Calculated properties

PBE+D3 run on Mg2AsCl (space group R3m, No. 160), -1.5% biaxial strain in the (0001) plane finished: energy relative to the unstrained structure = 2.976 meV per atom, mean in-plane stress σ_∥ (positive = tensile) = -1.258 GPa
MACE-MPA-0 (machine-learned potential) run on Ca3ZrCAs2 (space group P-6m2) finished: average volume per atom = 25.5 Å³ per atom
r2SCAN run on Cd2ZnS3 (space group I-4m2), +1% uniaxial strain along [100] finished: directional harmonic mean hole mass ⟨1/m_h*⟩⁻¹ = 0.391 m_e, energy relative to the unstrained structure = 0.439 meV per atom, applied uniaxial stress (σ > 0 for tension) = 0.591 GPa
PBE0 run on Pb2SrCaTi4O12 (space group I4/mmm, No. 139), on the lattice of Ba2SrCaTi4O12 finished: computed smallest direct gap = 4.104 eV
PBEsol run on Cs2SrV4O12 (space group P4/mmm, No. 123), +3% uniaxial strain along [001], other dimensions held finished: directional harmonic mean hole mass ⟨1/m_h*⟩⁻¹ = 3.084 m_e, energy relative to the unstrained structure = 3.305 meV per atom, applied uniaxial stress (σ > 0 for tension) = 2.143 GPa
PET-OMat-S (machine-learned potential) run on CsCl-type cobalt monosilicide, +1.2% biaxial strain in the (111) plane finished: lowest optical-branch frequency at the BZ center (negative for an imaginary mode) = 238.1 cm⁻¹
PBEsol run on InGa2Sb2As (space group P3m1, No. 156), -0.5% biaxial strain in the (11-20) plane finished: density of states within about 0.2 eV of the Fermi energy = 0.082 states/eV per atom, energy relative to the unstrained structure = 0.476 meV per atom, mean in-plane stress σ_∥ (positive = tensile) = -0.499 GPa
PBE run on naquite (iron monosilicide), -3% uniaxial strain along [001] (remark: doubtful: the gap is so narrow that the bands may be crossed or inverted) finished: computed smallest direct gap = 0.141 eV; vs experiment: unstrained FeSi (cubic FeSi (B20), P213): smallest direct gap = 0.07 eV (single crystal, 7 K, spectroscopic ellipsometry)
SevenNet-0 (machine-learned potential) run on CdZnAl4O8 (space group Cm) finished: average volume per atom = 10.5 Å³ per atom
PET-MAD-S 1.6+D3(BJ) (machine-learned potential) run on platinum disulphide (space group P-3m1, No. 164) (remark: doubtful: it relaxed to a cell whose proportions differ from the given one's by over 8%) finished: average volume per atom = 18.5 Å³ per atom; vs experiment: volume = 18.26 Å³/atom (diffraction)
MACE-MPA-0 (machine-learned potential) run on ordered Sn0.5Ge2.5N4 (space group R-3m, No. 166) finished: c44 = 117.5 GPa, Poisson's ratio (Voigt–Reuss–Hill average) = 0.228, estimated Vickers hardness (empirical correlation) = 19.38 GPa, speed of sound (longitudinal, polycrystalline) = 7.481 km s⁻¹, transverse wave speed c_T in a polycrystalline solid = 4.441 km s⁻¹, elastic Debye temperature θ_D = 661.9 K
PBEsol run on CuAgIn5Sn (space group P4mm, No. 99), at 0.5 GPa (remark: doubtful) finished: density of states within about 0.2 eV of the Fermi energy = 0.345 states/eV per atom
PBEsol run on IrNi3Ge2Si2 (space group Pm, No. 6) finished: ΔH_f = -0.49 eV per atom
PBE run on rock salt indium mononitride, on the lattice of HfN (remark: doubtful) finished: c11 = 442.5 GPa, Poisson's ratio (Voigt–Reuss–Hill average) = 0.285, speed of sound (longitudinal, polycrystalline) = 6.937 km s⁻¹
rVV10 run on MgSn3O4 (space group P4mm, No. 99) finished: density = 5.033 g/cm³, mean nearest-neighbor separation = 2.166 Å, a = 3.907 Å, unit-cell parameter c = 9.606 Å, mean bond length between the Mg site and its 4 nearest neighbours = 2.004 Å
PBE+D3(BJ) run on hafnium(IV) telluride (space group P-3m1, No. 164) (remark: doubtful) finished: average volume per atom = 28.5 Å³ per atom
LDA run on Ge4S2SeTe (space group Pm, No. 6) finished: computed smallest direct gap = 0.690 eV
PBE run on Ca2SSe (space group P-6m2) finished: density = 2.609 g/cm³, mean nearest-neighbor separation = 2.846 Å, a = 4.929 Å, unit-cell parameter c = 5.784 Å, mean bond length between the Ca site and its 4 nearest neighbours = 2.857 Å
PET-OMat-S (machine-learned potential) run on Ti3V2C2N3 (space group R3m) (remark: without LO-TO splitting) finished: highest Γ-point phonon frequency = 673 cm⁻¹
r2SCAN run on 2H-silver indium oxide (space group P6_3/mmc, No. 194), -2% biaxial strain in the (0001) plane finished: computed smallest direct gap = 1.347 eV; vs experiment: unstrained AgInO2 (3-layer polytype, R-3m): smallest direct gap = 3.0 eV (powder, diffuse reflectance)
PBEsol run on rock salt scandium(III) nitride (space group Fm-3m, No. 225), on the lattice of HfN (remark: without LO-TO splitting) finished: highest Γ-point phonon frequency = 293 cm⁻¹; vs experiment: ScN (Fm-3m): highest zone-centre phonon = 340.7 cm⁻¹ (film, spectroscopic ellipsometry)
HSE06@PBE run on In4Te2SeS (space group P3m1), -2% biaxial strain in the (0001) plane finished: computed E_gap = 0.81 eV
SevenNet-0 (machine-learned potential) run on CuZn4O5 (space group I-4m2, No. 119) finished: lowest optical-branch frequency at the BZ center (negative for an imaginary mode) = 71.82 cm⁻¹
SevenNet-0 (machine-learned potential) run on Pb2HfTiO6 (space group P4/mmm) finished: average volume per atom = 13.5 Å³ per atom